Calculated properties

PET-OMAD-S+D3(BJ) (machine-learned potential) predicts that Y$_2$S$_2$Se in #71 (on the lattice of Bi2S2Se) has a Hill shear modulus of 25.95 GPa, a polycrystalline Young's modulus (Hill) of 63.41 GPa, an isotropic Poisson ratio (VRH) of 0.222, a longitudinal wave velocity of the polycrystalline aggregate of 4.333 km/s, a v$_t$ (polycrystal) of 2.591 km/s and a Debye temperature from elastic constants of 282.6 K.
PET-OMat-S (machine-learned potential) gives W2CrMn3 in R-3m a Hill shear modulus of 81.89 GPa, a polycrystalline Young's modulus (Hill) of 221.2 GPa, an elastic constant C$_{11}$ of 358.6 GPa, an elastic constant C$_{12}$ of 195.5 GPa, an elastic constant C$_{13}$ of 182.4 GPa and an elastic constant C$_{33}$ of 385.7 GPa.
MACE-MPA-0 (machine-learned potential) predicts that CaLa$_2$ZrO$_6$ in #148 has a Hill shear modulus of 52.28 GPa, a polycrystalline Young's modulus (Hill) of 130.3 GPa, an elastic constant C$_{11}$ of 202.8 GPa, an elastic constant C$_{12}$ of 86.74 GPa, an elastic constant C$_{13}$ of 31.52 GPa and an elastic constant C$_{33}$ of 115.7 GPa.
SevenNet-l3i5 (machine-learned potential) predicts that SrAu$_2$GeTe$_4$ in #23 (remark: doubtful: it relaxed to a cell whose proportions differ from the given one's by over 8%) has a Hill shear modulus of 5.04 GPa, a polycrystalline Young's modulus (Hill) of 14.01 GPa, an isotropic Poisson ratio (VRH) of 0.389, a longitudinal wave velocity of the polycrystalline aggregate of 2.022 km/s, a v$_t$ (polycrystal) of 0.863 km/s and a Debye temperature from elastic constants of 90.87 K.
EAM (force field) gives Ti$_3$Mo$_5$ in #44 a Hill shear modulus of 89.42 GPa, a polycrystalline Young's modulus (Hill) of 231.3 GPa, an isotropic Poisson ratio (VRH) of 0.294, a longitudinal wave velocity of the polycrystalline aggregate of 6.196 km/s, a v$_t$ (polycrystal) of 3.349 km/s and a Debye temperature from elastic constants of 439.5 K.
EAM (force field) predicts that Pt$_3$Ni$_2$Al in #65 has a Hill shear modulus of 54.81 GPa, a polycrystalline Young's modulus (Hill) of 150.8 GPa, an isotropic Poisson ratio (VRH) of 0.376, a longitudinal wave velocity of the polycrystalline aggregate of 4.279 km/s, a v$_t$ (polycrystal) of 1.910 km/s and a Debye temperature from elastic constants of 269.9 K.
PET-OMAD-S (machine-learned potential) gives the Nb-W-Cu-Al compound NbWCu2Al4 in #21 (C222 site ordering) a Hill shear modulus of 63.65 GPa, a polycrystalline Young's modulus (Hill) of 165.9 GPa, a max. Γ phonon freq. (computed cell) of 403.4 1/cm, an energy relative to the ordered C2 structure of 1.296 meV/atom, an isotropic Poisson ratio (VRH) of 0.303 and a longitudinal wave velocity of the polycrystalline aggregate of 5.532 km/s.
Experiment gives Al2SiO5 (Pnma) a Debye temperature of 900 K (calorimetric, adiabatic calorimetry below about 20 K). Experiment gives Al2SiO5 (andalusite, Pnnm) a longitudinal speed of sound of 9.573 km/s (single crystal, Reuss average from single-crystal constants, Brillouin scattering) and a transverse speed of sound of 5.651 km/s (single crystal, Voigt average from single-crystal constants, Brillouin scattering). Experiment gives Al2SiO5 (sillimanite, Pnma) a shear modulus of 95.1 GPa (single crystal, Voigt average of single-crystal stiffnesses, Brillouin scattering), a Young's modulus of 235.9 GPa and a Poisson's ratio of 0.2705 (single crystal, isotropic average). rigid-ion Morse (force field) predicts that Al$_2$SiO$_5$ in #63 (remark: doubtful: it relaxed to a cell whose proportions differ from the given one's by over 8%) has a Hill shear modulus of 83.92 GPa, a polycrystalline Young's modulus (Hill) of 219.2 GPa, an isotropic Poisson ratio (VRH) of 0.306, a longitudinal wave velocity of the polycrystalline aggregate of 9.178 km/s, a v$_t$ (polycrystal) of 4.853 km/s and a Debye temperature from elastic constants of 764.2 K.
MACE-MPA-0 (machine-learned potential) predicts that Ni$_5$Co$_2$Pt$_4$ in #8 has a Hill shear modulus of 87.59 GPa, a polycrystalline Young's modulus (Hill) of 231.7 GPa, an isotropic Poisson ratio (VRH) of 0.323, a longitudinal wave velocity of the polycrystalline aggregate of 4.892 km/s, a v$_t$ (polycrystal) of 2.504 km/s and a Debye temperature from elastic constants of 356.3 K.
MACE-MPA-0 (machine-learned potential) predicts that CsNa2OCl in P4/mbm has a Hill shear modulus of 13.97 GPa, a polycrystalline Young's modulus (Hill) of 36.18 GPa, an elastic constant C$_{11}$ of 72.24 GPa, an elastic constant C$_{12}$ of 14.46 GPa, an elastic constant C$_{13}$ of 8.94 GPa and an elastic constant C$_{33}$ of 57.22 GPa.
PET-OMAD-S (machine-learned potential) gives Hf2WPt in P4/mmm a Hill shear modulus of 62.75 GPa, a polycrystalline Young's modulus (Hill) of 168.4 GPa, an elastic constant C$_{11}$ of 239.4 GPa, an elastic constant C$_{12}$ of 168.3 GPa, an elastic constant C$_{13}$ of 131.1 GPa and an elastic constant C$_{33}$ of 261.6 GPa.
PET-OMat-S (machine-learned potential) gives AuAg$_2$Se$_2$ in #12 (remark: doubtful: it relaxed to a cell whose proportions differ from the given one's by over 8%) a Hill shear modulus of 5.55 GPa, a polycrystalline Young's modulus (Hill) of 14.57 GPa, an isotropic Poisson ratio (VRH) of 0.313, a longitudinal wave velocity of the polycrystalline aggregate of 1.690 km/s, a v$_t$ (polycrystal) of 0.882 km/s and a Debye temperature from elastic constants of 98.48 K.
GAM gives Ga2InAs2Sb in P3m1 (remark: doubtful: differences from other cells or methods may come from unequal k-meshes, smearings or other settings) a Hill shear modulus of 28.37 GPa, a polycrystalline Young's modulus (Hill) of 69.21 GPa, an elastic constant C$_{11}$ of 80.98 GPa, an elastic constant C$_{12}$ of 24.22 GPa, an elastic constant C$_{13}$ of 16.06 GPa and an elastic constant C$_{33}$ of 96.27 GPa.
PET-OMat-S (machine-learned potential) gives TiMo$_4$In in #216 (on the lattice of TiFe4In) a Hill shear modulus of 121.4 GPa, a polycrystalline Young's modulus (Hill) of 335.1 GPa, an elastic constant C$_{11}$ of 609.2 GPa, an elastic constant C$_{12}$ of 396.7 GPa, an elastic constant C$_{44}$ of 132.7 GPa and an isotropic Poisson ratio (VRH) of 0.381.
r2SCAN gives La$_4$ScGa$_3$O$_{12}$ in #2 a Hill shear modulus of 87.33 GPa, a polycrystalline Young's modulus (Hill) of 224.6 GPa, an isotropic Poisson ratio (VRH) of 0.286, a longitudinal wave velocity of the polycrystalline aggregate of 6.537 km/s and a v$_t$ (polycrystal) of 3.580 km/s.
PBEsol gives BaRhO$_6$I in #149 a Hill shear modulus of 38.41 GPa, a polycrystalline Young's modulus (Hill) of 101.6 GPa, an elastic constant C$_{11}$ of 186.2 GPa, an elastic constant C$_{12}$ of 100.5 GPa, an elastic constant C$_{13}$ of 55.36 GPa and an elastic constant C$_{33}$ of 113.2 GPa.
MACE-MPA-0 (machine-learned potential) predicts that Ru$_2$Ta$_2$C$_3$ in #12 (on the lattice of Cr2Ta2C3) has a Hill shear modulus of 145.3 GPa, a polycrystalline Young's modulus (Hill) of 394.9 GPa, an isotropic Poisson ratio (VRH) of 0.359, a longitudinal wave velocity of the polycrystalline aggregate of 7.005 km/s, a v$_t$ (polycrystal) of 3.285 km/s and a Debye temperature from elastic constants of 501.6 K.
MACE-MPA-0 (machine-learned potential) predicts that CoNiCu in #156 has a Hill shear modulus of 80.06 GPa, a polycrystalline Young's modulus (Hill) of 207.9 GPa, an energy difference ΔE with respect to the P4/nmm phase of 94.17 meV/atom, an isotropic Poisson ratio (VRH) of 0.299, a longitudinal wave velocity of the polycrystalline aggregate of 5.596 km/s and a v$_t$ (polycrystal) of 2.998 km/s.
r2SCAN gives Cs$_2$ZrClBr$_5$ in #107 a Hill shear modulus of 6.31 GPa, a polycrystalline Young's modulus (Hill) of 15.98 GPa, an elastic constant C$_{11}$ of 20.77 GPa, an elastic constant C$_{12}$ of 5.13 GPa and an elastic constant C$_{13}$ of 8.31 GPa.
PET-OMAD-S (machine-learned potential) gives PbSi$_4$ in #44 a Hill shear modulus of 35.89 GPa, a polycrystalline Young's modulus (Hill) of 91.59 GPa, an isotropic Poisson ratio (VRH) of 0.276, a longitudinal wave velocity of the polycrystalline aggregate of 5.036 km/s, a v$_t$ (polycrystal) of 2.802 km/s and a Debye temperature from elastic constants of 325.6 K.
MACE-MPA-0 (machine-learned potential) predicts that LaNiRuGe$_2$ in #119 has a Hill shear modulus of 43.71 GPa, a polycrystalline Young's modulus (Hill) of 112.5 GPa, an elastic constant C$_{11}$ of 144.9 GPa, an elastic constant C$_{12}$ of 45.31 GPa, an elastic constant C$_{13}$ of 73.70 GPa and an elastic constant C$_{33}$ of 114.3 GPa.
PET-OMat-S (machine-learned potential) gives CoAu$_6$Al in #123 (remark: not the ground state) a Hill shear modulus of 18.14 GPa, a polycrystalline Young's modulus (Hill) of 52.02 GPa, an elastic constant C$_{11}$ of 148.6 GPa, an elastic constant C$_{12}$ of 119.5 GPa, an elastic constant C$_{13}$ of 124.2 GPa and an elastic constant C$_{33}$ of 141.6 GPa.
MACE-MPA-0 (machine-learned potential) gives CrOs$_3$ in #59 a Hill shear modulus of 210.9 GPa, a polycrystalline Young's modulus (Hill) of 529.4 GPa, an isotropic Poisson ratio (VRH) of 0.255, a longitudinal wave velocity of the polycrystalline aggregate of 5.835 km/s, a v$_t$ (polycrystal) of 3.346 km/s and a Debye temperature from elastic constants of 462.2 K.
PET-MAD-S 1.6 (machine-learned potential) gives Ag6CdGa in P4/mmm (on the lattice of Ag6ZnGa) a Hill shear modulus of 25.34 GPa, a polycrystalline Young's modulus (Hill) of 69.83 GPa, an elastic constant C$_{11}$ of 110.0 GPa, an elastic constant C$_{12}$ of 86.67 GPa, an elastic constant C$_{13}$ of 87.76 GPa and an elastic constant C$_{33}$ of 112.4 GPa.